Simulation summary

DFT-PBEsol gives LaCeB$_6$C$_6$ (R3m) a crystallographic density D$_x$ of 5.127 g/cc, a mean nearest-neighbour distance of 1.674 angstrom, a lattice constant a of 6.079 angstrom, a c of 12.63 angstrom and an average of the 6 shortest interatomic distances from the Ce site of 2.604 angstrom.

PBEsol+D3 gives wurtzite MgO a hole effective mass (harmonic mean over directions) of 0.823 m_0.

HSE06@PBE predicts that NaZn$_2$BO$_3$F$_2$ (R32) (pressure: 5 GPa) has a calculated E$_g$^dir of 5.560 eV.

rSCAN predicts that ordered In$_{0.5}$Ga$_{0.5}$ (R$\bar{3}$m) (remark: doubtful: it includes the strain energy of another functional's geometry) has a formation enthalpy of 0.11 eV per atom.

In the lab, KAg2PS4 (I-42m) shows a volume of 22.56 Å³/atom (diffraction). DFT-PBE gives KAg$_2$PS$_4$ (I$\bar{4}$2m) a mean atomic volume of 23.4 Å3/atom.

DFT-r2SCAN predicts that Y2InGaO6 (R3) has a lattice constant a of 5.515 angstrom, a c of 14.62 angstrom, a crystallographic density D$_x$ of 5.929 g/cc, a mean nearest-neighbour distance of 2.080 angstrom, a shortest bond length from O to its first coordination sphere of 2.005 angstrom and a longest O bond length in the first coordination shell of 2.375 angstrom.

GFN1-xTB (tight binding) gives In$_3$Ga$_2$AlP$_6$ (P3m1) (+2.4% (0001) biaxial strain) a ΔE vs. the undeformed cell of 10.96 meV atom⁻¹ and a mean in-plane stress (negative in compression) of 2.942 GPa.

DFT-PBE gives MnFeGe2 (P21) (-0.8% uniaxial strain along [100]) a lattice constant a of 4.672 angstrom, a length of lattice vector b of 4.724 angstrom, a c of 4.724 angstrom, a crystallographic density D$_x$ of 8.159 g/cc, a mean nearest-neighbour distance of 2.387 angstrom and a shortest bond length from Mn to its first coordination sphere of 2.410 angstrom.